When W$_{2}$IrPt in Pmm2 (uniaxially strained by +3% along [010]) is calculated with r2SCAN, the longest Ir–X distance (X = first-shell neighbor) is 2.835 angstrom and the mean transverse normal strain is -0.666 %. We ran PBE on PtCoNi$_{2}$Si$_{8}$ in Cm and found that its ρ is 5.924 g/cc, its average distance from each atom to its closest neighbor is 2.340 angstrom, its lattice constant a is 12.92 angstrom, its cell parameter along the b axis is 3.879 angstrom, its c is 6.762 angstrom and its interaxial angle β in the conventional cell is 99.53 degrees. When MoMnB₂ in No. 119 (in the unit cell of WMoB₂) is calculated with PBEsol, the average distance from each atom to its closest neighbor is 2.076 angstrom and the average Mn-site bond length (7 nearest neighbors) is 2.255 angstrom. We ran PBE on PbSi$_{2}$N$_{4}$ in Cc and found that its electron effective mass is 0.24 mₑ. When Zr$_{3}$GeO$_{8}$ in Pmmm (with the lattice vectors of Sn$_{3}$GeO$_{8}$) is calculated with r2SCAN, the theoretical minimum vertical band gap is 2.217 eV. When AgInAu$_{2}$Sn in P3m1 (under 6 GPa) is calculated with LDA, the average DOS within approximately ±0.2 eV of the Fermi level is 0.323 states/eV per atom. When VFe in Pm-3m (-1.5% biaxial strain in the (001) plane, other dimensions held) is calculated with PBEsol, the average DOS within approximately ±0.2 eV of the Fermi level is 1.356 states/eV per atom, the average v$_{F}$ is 2.785 10⁵ m/s, the spin polarisation in the vicinity of the Fermi level is 61.60 %, the maximum local spin moment is 0.824 μB, the strain energy per atom is 8.504 meV per atom and the mean in-plane stress σ$_{∥}$ (positive = tensile) is -8.033 GPa. Experimentally, unstrained VFe (CsCl type, ordered, Pm-3m) has an ordered moment of 1.14 μB (for Fe, approximate, derived from sublattice moments of 80% ordered sample). When CsLuHf$_{2}$O$_{6}$ in Pmm2 is calculated with PBEsol, the ρ is 8.577 g/cc, the average distance from each atom to its closest neighbor is 2.093 angstrom, the lattice constant a is 3.684 angstrom, the cell parameter along the b axis is 7.892 angstrom, the c is 5.066 angstrom and the average Cs-site bond length (20 nearest neighbors) is 3.413 angstrom. We ran PBE on NiAs-type scandium monotelluride and found that its average DOS within approximately ±0.2 eV of the Fermi level is 0.786 states/eV per atom and its average v$_{F}$ is 3.407 10⁵ m/s. When K5RbS6 in Amm2 (-3% biaxial strain in the (100) plane) is calculated with PBE, the longest K–X distance (X = first-shell neighbor) is 3.323 angstrom and the strain perpendicular to the (100) plane is 2.871 %. When NbFe6Sn6 in P6/mmm is calculated with SevenNet-0 (machine-learned potential), the B$_{0}$ is 112 GPa. We ran WC on Sr$_{2}$MgB$_{2}$O$_{6}$ in C2/m (biaxial ε$_{∥}$ = +1.5%, (010) plane) and found that its theoretical minimum vertical band gap is 4.307 eV. In experiments on unstrained Sr2MgB2O6 (C2/m), the optical gap is 7.21 eV (single crystal, UV cut-off edge in transmission).